First-principles data

Formula; Symmetry; Case; Method; Remark; Result; observed
AlB2-type TiB2; P6/mmm; -; PET-OMat-S (machine-learned potential); -; formation energy -1.04 eV per atom; formation enthalpy -72 kcal/mol (298 K)
BaMnPAs; I4/mmm; -0.8% biaxial strain in the (110) plane; PBEsol; -; strain normal to the (110) plane 0.350 %; -
NaSbO3; R3c, no. 161; -; MACE-MPA-0+D3(BJ) (machine-learned potential); without LO-TO splitting; highest zone-center phonon 804 cm⁻¹; -
Zn2SiGeP4; Pc, no. 7; under biaxial strain of +3.6% in the (010) plane; r2SCAN; -; "longest distance from Ge to its first shell of neighbours 2.408 Å; strain normal to the (010) plane -1.722 %"; -
SnGe; F-43m; -; r2SCAN; -; density of states at the Fermi level 0.003 states/eV per atom; -
Ag2CuSn; Pm; +2.4% biaxial strain in the (001) plane, other dimensions held; PBEsol; doubtful; energy relative to the unstrained cell 12.76 meV/atom; -
β-Si3N4; P63/m; -; PBE0; -; computed smallest direct gap 6.692 eV; Si3N4 (Fd-3m): band gap 5.05 eV
Mn2PtNi5; Pmmm; +2% uniaxial strain along [100], other dimensions held; PBEsol; -; "mean distance to the nearest neighbour 2.500 Å; shortest distance from Pt to its first shell of neighbours 2.559 Å; longest distance from Pt to its first shell of neighbours 2.600 Å"; -